r2SCAN gives Hg2PbSn (Cmmm) a density of electronic states g(E) within roughly 0.4 eV on either side of the Fermi level of 0.408 states/eV per atom.
PBE+D3 predicts that rhombohedral BAlP2 (R3m, No. 160) has a calculated minimum vertical band gap of 1.473 eV.
PBE+D3(BJ) predicts that hexagonal MoSeTe (P6_3mc, No. 186) (remark: without LO-TO splitting) has a highest-frequency Γ mode without LO–TO splitting of 321 cm-1.
PET-MAD-S 1.6+D3(BJ) (machine-learned potential) gives a sheet of In2TeSe (Cm) (1 layer) a cleavage energy E_cl of 0.3 J m⁻².
PBEsol predicts that the (110) surface of LiRh2As (Fm-3m) (10.3 Å film) has a surface energy per unit area of 1.2 J m⁻².
PBE gives trigonal TaSi3C4 (P3m1, No. 156) a density of electronic states g(E) within roughly 0.4 eV on either side of the Fermi level of 0.225 states/eV per atom.
PBE predicts that hexagonal MoC (P6_3/mmc, No. 194) has a unit-cell edge length a of 2.911 Å, a cell length c of 5.707 Å, a crystallographic density D_x of 8.559 g/cc, an average nearest-neighbor distance of 2.205 Å and a separation of the closest pair of atoms of 2.205 Å. In experiments on MoC (hexagonal), the density is 8.8 g/cm³ (theoretical density, approximate).
PBEsol gives a Mn-on-Ni substitution (MnNi) in C15 Ni2Ca (25% Mn doping) a density of electronic states g(E) within roughly 0.4 eV on either side of the Fermi level of 0.653 states/eV per atom, a spin polarisation of the electronic states near the Fermi level of -13.32 %, a total magnetization of the cell of 3.951 μ_B and a highest spin magnetic moment among all atomic sites of 3.278 μ_B.
PET-OMAD-S (machine-learned potential) gives the (001) surface of CrB-type SrSi (Cmcm) (8.1 Å film) a surface energy per unit area of 0.7 J m⁻².
PBE predicts that monoclinic NbTaCoO6 (Cm, No. 8) has a volume of 13 Å^3/atom.
r2SCAN predicts that orthorhombic WNb2TaO8(010) (Cmm2, No. 35) (film 7.0 angstroms in thickness) has a calculated bandgap energy of 0.0 eV.
PBEsol predicts that a neutral Li interstitial (Li(i)) in trigonal GaSc2N3 (P-3m1, No. 164) (-0.5% equibiaxial strain in (0001) ∥ cubic {111}, supercell size: 24 atoms) has a maximum host-atom displacement of 0.230 Å.
PBEsol gives rhombohedral Pt2KSe3 (R-3m, No. 166) a volume of 25 Å^3/atom.
RPBE+D3 gives Nowotny–Juza ZnLiN(110) (film 5.2 angstroms in thickness) a valence band maximum below the vacuum level of 3.9 eV.
SevenNet-l3i5+D3(BJ) (machine-learned potential) gives Hg2Mg3S2Te3 (Cm) a volume of 30 Å^3/atom.
PBE+D3(BJ) gives trigonal ZrSSe (P3m1, No. 156) a unit-cell edge length a of 3.681 Å, a cell length c of 5.868 Å, a crystallographic density D_x of 4.878 g/cc, an average nearest-neighbor distance of 2.595 Å and a mean layer spacing of 5.867 Å.
LDA gives a Pb-on-Sn substitution (PbSn) in cubic SnFe3 (Fm-3m, No. 225) (site fraction 1/8) a density of electronic states g(E) within roughly 0.4 eV on either side of the Fermi level of 0.939 states/eV per atom, a spin polarisation of the electronic states near the Fermi level of -32.27 %, a total magnetization of the cell of 47.51 μ_B and a highest spin magnetic moment among all atomic sites of 2.498 μ_B.
PBE gives hexagonal PtNi(11-20) (P-6m2, No. 187) (film 5.4 angstroms in thickness) a surface energy per unit area of 1.9 J m⁻².
PBEsol predicts that MgMn (Pm-3m) has a density of electronic states g(E) within roughly 0.4 eV on either side of the Fermi level of 0.940 states/eV per atom and a highest spin magnetic moment among all atomic sites of 3.408 μ_B.
PBEsol predicts that a Ge-on-Sb substitution (GeSb) (next to 2 Se and 4 Te) in triclinic ordered Sb2Se0.5Te2.5 (P-1, No. 2) (site fraction 1/12) (remark: doubtful) has an energy of substitution of 0.2 eV.
r2SCAN predicts that orthorhombic Al2B4P5N (C222, No. 21) has a directional harmonic mean hole mass ⟨1/m_h*⟩⁻¹ of 0.404 m_0 and a ΔE_mix vs. I-4m2 AlB2N3 and I-4m2 AlB2P3 of 287.6 meV per atom.
HSE06@PBE gives zinc-blende GaP(110) (F-43m, No. 216) (film 5.8 angstroms in thickness) a calculated bandgap energy of 1.0 eV. As measured, GaP (F-43m) has a band gap of 2.24 eV (p-type).
HSEsol predicts that hexagonal ordered W0.5Mo0.5Se2 (P-6m2, No. 187) has a calculated maximum gap around the Fermi energy of 1.392 eV and a calculated E_LUMO − E_HOMO of 1.392 eV. When W0.5Mo0.5Se2 (monolayer, P63/mmc) is measured, the optical gap is 1.57 eV (monolayer, 300 K, photoluminescence).
BLYP predicts that a (11-20)-oriented film of ordered Cd0.5Hg0.5Te (around 9 Å thick, {110} surface in the parent cubic setting, substitutional Se on the outermost Te sites) has a valence band maximum below the vacuum level of 5.1 eV.